Q: What does DFT (LDA) give for a sheet of SnBiSbTe4 (R3m) (2 layers) (remark: doubtful)?
A: The electron affinity is 4.53 eV.

Q: What does DFT-PBEsol give for trigonal MgCdHgZnS4 (P3)?
A: The mass density is 4.803 g/cm3, the average nearest-neighbour interatomic distance is 2.424 Å, the length of lattice vector a is 6.943 Å, the cell parameter along the c axis is 13.19 Å, the average distance between Cd and its 4 nearest neighbours is 2.502 Å and the average distance between Hg and its 4 nearest neighbours is 2.526 Å.

Q: What does rev-vdW-DF2 give for a sheet of α-mercurous molybdate (number of layers: 2)?
A: The electron affinity is 5.10 eV.

Q: What does MACE-MPA-0 (machine-learned potential) give for Pb3CdTe4 (R-3m)?
A: The c44 is 18.90 GPa.

Task: estimate the rev-vdW-DF2 result for a sheet of hexagonal NbSe2 (niobium diselenide) (P6_3/mmc) (number of layers: 3).
Answer: work function Φ 5.15 eV

Q: What does EAM (force field) give for alpha-iron?
A: The volume per atom is 11.8 Å^3/atom.
Experimentally, it has a volume of 11.84 Å³/atom (diffraction).

Task: estimate the WC result for the (11-20) surface of wurtzite GaN (P63mc) (14.3 Å film) (remark: doubtful: it includes the strain energy of another functional's geometry).
Answer: surface energy σ 1.93 J/m²

Task: estimate the DFT-PBE result for a (110) film of SnPbS2 (~12 Å thick ({100} of the parent cubic lattice), outermost Pb replaced by Hg).
Answer: DOS within ~0.2 eV of EF 0.273 states/eV per atom

Task: estimate the MACE-MPA-0 (machine-learned potential) result for a neutral missing boron atom in rhombohedral GaBP2 (R3m) (+1.6% biaxial strain in the (0001) plane (cubic {111}), 28-atom supercell, referenced to the pure elements).
Answer: defect formation enthalpy ΔHf 0.73 eV

Task: estimate the DFT-PBE result for a (010) film of WGeSi (thickness ≈ 8 Å, indexed as {001} in the underlying tetragonal cell, C substituted for the outermost Ge).
Answer: work function Φ 4.71 eV

Task: estimate the PET-OMat-S (machine-learned potential) result for orthorhombic WMo(010) surface (Imma) (film thickness 8.9 Å).
Answer: surface energy σ 3.00 J/m²

Q: What does DFT-PBEsol give for monoclinic CuInF4 (C2/m)?
A: The length of lattice vector a is 6.907 Å, the b-axis length is 7.325 Å, the cell parameter along the c axis is 3.348 Å, the mass density is 5.014 g/cm3, the average nearest-neighbour interatomic distance is 2.026 Å and the ∠(a, c) of the conventional cell is 95.89 °.

Q: What does DFT (LDA) give for tetragonal yttrium dicarbide?
A: The DOS within ~0.4 eV of EF is 0.267 states/eV per atom.

Task: estimate the DFT-r2SCAN result for monoclinic Pt8GeSi3 (C2/m).
Answer: length of lattice vector a 8.240 Å, b-axis length 11.18 Å and cell parameter along the c axis 4.120 Å

Task: estimate the DFT-PBEsol result for wurtzite magnesium telluride(10-10) surface (film thickness 11.9 Å).
Answer: surface energy σ 0.33 J/m²

Q: What does AM05 give for a neutral interstitial hydrogen atom in rutile-type manganese(II) fluoride (cell size N_atoms = 24) (remark: doubtful)?
A: The maximum local spin moment is 4.067 μB.

Task: estimate the PET-OMat-S (machine-learned potential) result for cubic magnesium silicide(110) surface (film thickness 6.7 Å).
Answer: surface energy σ 0.82 J/m²

Task: estimate the DFT-PBEsol result for hexagonal InGa2P3(10-10) surface (P6_3mc) (film thickness 3.4 Å).
Answer: surface energy σ 0.55 J/m²

Task: estimate the revPBE+D3(BJ) result for a sheet of monoclinic Bi2Sb2S3Te2Se (Cm) (thickness 1 layer) (remark: doubtful).
Answer: ionisation energy 4.97 eV

Task: estimate the MACE-MPA-0 (machine-learned potential) result for tetragonal Y2ScInN4(100) surface (I-4m2) (film thickness 4.8 Å).
Answer: surface energy σ 0.80 J/m²

Q: What does DFT-PBE give for rhombohedral In3Ga2P3As2 (R3m)?
A: The length of lattice vector a is 4.156 Å and the cell parameter along the c axis is 50.88 Å.

Q: What does DFT-r2SCAN give for CuFeMn2O6 (R3)?
A: The maximum local spin moment is 3.668 μB.

Task: estimate the DFT-PBEsol result for the (100) surface of Cd3STe2 (I-4m2) (6.8 Å film).
Answer: ionisation energy 5.33 eV

Q: What does DFT-r2SCAN give for orthorhombic La2YNbO7 (Ama2)?
A: The average distance between Y and its 7 nearest neighbours is 2.365 Å.